Volume: calculated and measured

Ba4B11O20F (Cmc21): calculated: r²SCAN 12.14 Å³/atom; HSE 12.23 Å³/atom; B3LYP 12.61 Å³/atom; LDA 11.55 Å³/atom; PBE0 12.24 Å³/atom | measured: 12.04 Å³/atom (296 K, diffraction)
γ-K5YbMo4O16: calculated: r²SCAN 16.58 Å³/atom | measured: 16.53 Å³/atom (diffraction)
BiVO4 (Pbcn): calculated: r²SCAN 13.3 Å³/atom; PET-OMat-S (machine-learned potential) 13.78 Å³/atom; GGA-PBE 13.78 Å³/atom; GGA-PBEsol 13.11 Å³/atom; HSE 13.44 Å³/atom | measured: 13.46 Å³/atom (diffraction)
sanbornite (BaSi2O5): calculated: HSE 15.26 Å³/atom; LDA 14.37 Å³/atom; PBE0 15.24 Å³/atom; GGA-PBE 15.62 Å³/atom; HSE06+D3 14.66 Å³/atom | measured: 15.05 Å³/atom (diffraction); 15.05 Å³/atom (diffraction)
KMnGa2(PO4)3·2H2O (C2/c): calculated: r²SCAN+U 11.6 Å³/atom | measured: 11.63 Å³/atom (298 K, diffraction)
Li3B5O8(OH)2 (P41212): calculated: r²SCAN 8.45 Å³/atom | measured: 8.54 Å³/atom (diffraction)
BiSBr (Pnma): calculated: rev-vdW-DF2 29.98 Å³/atom; HSE06+D3 25.84 Å³/atom; r²SCAN+D4 29.5 Å³/atom; r²SCAN 28.84 Å³/atom; PBE+D3 29.98 Å³/atom | measured: 26.00 Å³/atom (diffraction)
monoclinic KClO3 (P21/m): calculated: GGA-PBE 18.92 Å³/atom; HSE 18.14 Å³/atom; r²SCAN 17.01 Å³/atom; PBE0 18.15 Å³/atom; GGA-PBEsol 17.25 Å³/atom | measured: 17.05 Å³/atom (diffraction)